DFT results

Compound	Space group	Case	Theory	Remark	Result	experimental value
molybdenum mononitride (MoN)	P6₃/mmc	ε_biax = +1.5% in the (0001) plane	DFT-LDA	-	calculated electronic band gap 0.00 eV	unstrained MoN (phase not stated): band gap = 0 eV (a metal, no gap)
ordered Ca₃AsCl₁.₅Br₁.₅	Pmmm	-	PET-OMAD-S (machine-learned potential)	without LO-TO splitting	top zone-centre optical mode 234 cm^-1	-
tin disulfide (SnS₂)	-	two-dimensional structure, lattice parameters set to PtS₂ values	r2SCAN meta-GGA	-	electron affinity 4.93 eV	-
PtCu	P3m1	-	revPBE	-	calculated electronic band gap 0.00 eV	-
Cd3Hg3S5Se	Cm	-	GGA-PBEsol	-	cell volume per atom 25.7 Å³ per atom	-
WMoS2Se2	P-3m1	+1% uniaxial strain along [1-100]	GFN1-xTB (tight binding)	doubtful: it relaxed to a cell whose proportions differ from the given one's by over 8%	hole effective mass (harmonic mean over directions) 0.946 m_e; elastic strain energy 0.885 meV atom⁻¹; longitudinal stress in uniaxial tension (+) or compression (−) 1.524 GPa	-
Ge3Si	R3m	-	GGA-PBEsol	-	lattice constant a 3.974 angstrom; lattice parameter c 19.46 angstrom; calculated density 4.602 g/cm^3; nearest-neighbor distance averaged over all atoms 2.419 angstrom; minimum first-shell distance around Si 2.405 angstrom; maximum first-shell Si–neighbour separation r_max 2.423 angstrom	-
ordered Mg₀.₅Cd₀.₅WO₄	P2	lattice parameters set to MgZnW₂O₈ values	GGA-PBE	doubtful	hole effective mass (harmonic mean over directions) 1.626 m_e	-
VMo2Si6	Fmmm	-	MACE-MPA-0 (machine-learned potential)	-	cell volume per atom 13.3 Å³ per atom	-
ordered Zr₀.₅Ti₀.₅SnTe₄	P2/m	-	PBE+D3(BJ)	-	mean density of states in a window of roughly ±0.4 eV centred on EF 0.553 states/eV per atom	-
Al₄N₃Sb	P3m1	pressure: 2 GPa	GGA-PBEsol	-	cell volume per atom 13.8 Å³ per atom	-
ordered Mg₀.₄Zn₀.₆O	R3m	-	PBEsol+D3(BJ)	-	calculated lowest direct bandgap 1.210 eV	Mg0.4Zn0.6O (alloy, wurtzite, P63mc): optical gap = 4.35 eV (film, 298 K, approximate, excitonic absorption edge, barrier layers, optical transmittance)
ordered LaGa₀.₅Al₀.₅Se₃	P4/mmm	-	MACE-MPA-0 (machine-learned potential)	without LO-TO splitting	top zone-centre optical mode 306 cm^-1	-
B2 TiNi	Pm-3m	-	PW91	-	cell volume per atom 13.6 Å³ per atom	TiNi (P21/m): volume = 13.73 Å³/atom (diffraction)
PbHgSeTe	P6₃mc	ε_biax = +1.6% in the (0001) plane	PET-OMAD-S+D3(BJ) (machine-learned potential)	-	cell volume per atom 32.9 Å³ per atom	-
MoAlGe	P3₂12	ε_biax = +2.4% in the (0001) plane	GGA-PBEsol	-	lattice constant a 4.919 angstrom; lattice parameter c 6.597 angstrom; calculated density 7.046 g/cm^3; nearest-neighbor distance averaged over all atoms 2.613 angstrom; minimum first-shell distance around Ge 2.613 angstrom; maximum first-shell Ge–neighbour separation r_max 2.850 angstrom	-
ordered Sr₀.₅Ca₀.₅O	R-3m	-	GGA-PBE	-	elastic-constant Debye temperature TD 516.1 K	-
Ag3In4Sn	Pm	-1% uniaxial strain along [001]	GGA-PBEsol	-	maximum first-shell In–neighbour separation r_max 3.811 angstrom; ⟨ε⊥⟩ 0.341 %	-
NiZnSn2	P-3m1	-1% biaxial strain in the (11-20) plane	GGA-PBEsol	-	mean density of states in a window of roughly ±0.2 eV centred on EF 0.378 states/eV per atom; average vF 9.049 10⁵ m/s; elastic strain energy 1.708 meV atom⁻¹; mean in-plane stress σ∥ (positive = tensile) -1.448 GPa	-
ordered LiZn₀.₅Cd₀.₅P	P-4m2	uniaxial strain ε = -2% along [100]	GGA-PBE	-	lowest ω_opt(Γ) (< 0 if imaginary) 85.47 cm^-1	-
AlAg	P4/nmm	on the lattice of AlCu	DFT-LDA	-	mean density of states in a window of roughly ±0.2 eV centred on EF 0.194 states/eV per atom; average vF 9.915 10⁵ m/s	-
HfZr₂VN₄	Pmm2	+2.4% axial strain along [010] at fixed cross-section	PET-OMat-S (machine-learned potential)	-	elastic strain energy 9.356 meV atom⁻¹; longitudinal stress in uniaxial tension (+) or compression (−) 10.57 GPa	-
Sr₂TiNbSe₆	P-3m1	-	r2SCAN meta-GGA	doubtful: it includes the strain energy of another functional's geometry	enthalpy of formation -1.49 eV/atom	-
HfSSe	P6₃mc	pressure: 1 GPa	r2SCAN+D3(BJ)	-	cell volume per atom 22.9 Å³ per atom	-